Simulation summary

When BrClH<sub>4</sub>O<sub>2</sub>Sr in Cm is calculated with DFT-HSE06, the volume is 19.7 Å³/atom. When AlGa<sub>2</sub>Y<sub>6</sub>Zn<sub>3</sub> in Immm is calculated with PET-OMat-S (machine-learned potential), the volume is 22.9 Å³/atom. When IrNb in P2<sub>1</sub>/m is calculated with DFT-r2SCAN, the volume is 16.1 Å³/atom. As measured, IrNb (P4/mmm) has a volume of 15.66 Å³/atom (diffraction). We ran PET-OMAD-S (machine-learned potential) on BiLuO<sub>3</sub> in R-3 (at 8 GPa) and found that its volume is 13.4 Å³/atom. When BiGaS<sub>2</sub> in P2/c is calculated with DFT-PBEsol, the volume is 22.2 Å³/atom. When Al<sub>3</sub>Ni<sub>2</sub>V in P4/mmm is calculated with DFT-HSE06, the volume is 12.5 Å³/atom. When Hf<sub>2</sub>OTi<sub>2</sub> in P-3m1 is calculated with DFT-PBEsol, the volume is 16.1 Å³/atom. When Cu2Ag3 in C2/m is calculated with SOGGA, the volume is 14.4 Å³/atom. We ran N12 on GePV in I4mm and found that its volume is 12.7 Å³/atom. When Cd<sub>3</sub>S<sub>4</sub>Sn in P4/mmm is calculated with HISS, the volume is 21.1 Å³/atom. When LiRhS<sub>2</sub> in P-3m1 is calculated with PET-OMat-S (machine-learned potential), the volume is 15.9 Å³/atom. When Ag<sub>2</sub>CO<sub>3</sub> in P2<sub>1</sub>/m (at 7.5 GPa) is calculated with DFT-HSE06, the volume is 11.5 Å³/atom. Experiment gives Ag2CO3 (P21/m) at ambient pressure a volume of 12.57 Å³/atom (diffraction). We ran TM on AlC<sub>2</sub>V in P3m1 and found that its volume is 10.8 Å³/atom. We ran PET-OMat-S (machine-learned potential) on BeCd2HgTe4 in I-42m and found that its volume is 32.4 Å³/atom. We ran SOGGA on CaCoCu2 in R3m and found that its volume is 17.0 Å³/atom. When SrBi2O6 in P-31m is calculated with LAK, the volume is 16.4 Å³/atom. As measured, it has a volume of 15.77 Å³/atom (diffraction). When NaZnAs in P63/mmc is calculated with DFT-r2SCAN, the volume is 21.6 Å³/atom. When Mo6RuNi in Pm-3 is calculated with MS1, the volume is 14.8 Å³/atom. When TiTe2 in P63mc is calculated with DFT (LDA), the volume is 24.9 Å³/atom. In experiments on TiTe2 (P-3m1), the volume is 26.76 Å³/atom (diffraction). When half-Heusler FeSbTa in F-43m (+0.8% biaxial strain in the (111) plane) is calculated with DFT-PBEsol, the volume is 17.2 Å³/atom. We ran DFT (LDA) on AsGeRu<sub>2</sub>Sr in I4mm (+1% biaxial strain in the (001) plane) and found that its volume is 18.5 Å³/atom. We ran DFT-PBEsol on AuNb in P4/mmm and found that its volume is 17.0 Å³/atom. When As<sub>3</sub>SbSc<sub>6</sub>Se<sub>2</sub> in C2 is calculated with PET-OMAD-S (machine-learned potential), the volume is 20.6 Å³/atom. When CuRhZr<sub>4</sub> in Cmmm is calculated with MACE-MPA-0 (machine-learned potential), the volume is 19.4 Å³/atom. When CdKP in P-6m2 is calculated with PBEsol+D3(BJ), the volume is 25.9 Å³/atom. When CaMgSe<sub>3</sub>Sr in C2/c is calculated with r²SCAN+SOC, the volume is 25.9 Å³/atom. When Ba2AuAs in Fm-3m is calculated with WC, the volume is 29.9 Å³/atom. We ran PET-OMat-S (machine-learned potential) on AgCuHgS<sub>4</sub>Sn in I-4 and found that its volume is 23.5 Å³/atom. We ran PET-OMat-S+D3(BJ) (machine-learned potential) on Hg<sub>3</sub>Se<sub>4</sub>Te<sub>2</sub>Zn<sub>3</sub> in Cm (at 0.5 GPa) and found that its volume is 27.6 Å³/atom. When CuGeP<sub>2</sub> in I-42d is calculated with DFT (LDA), the volume is 18.0 Å³/atom. We ran SCAN+rVV10 on BrH<sub>3</sub>O in R3m (remark: doubtful: it relaxed to a cell whose proportions differ from the given one's by over 8%) and found that its volume is 12.3 Å³/atom. When Al<sub>2</sub>PSb in P3m1 (+2% biaxial strain in the (0001) plane) is calculated with DFT-r2SCAN, the volume is 25.5 Å³/atom.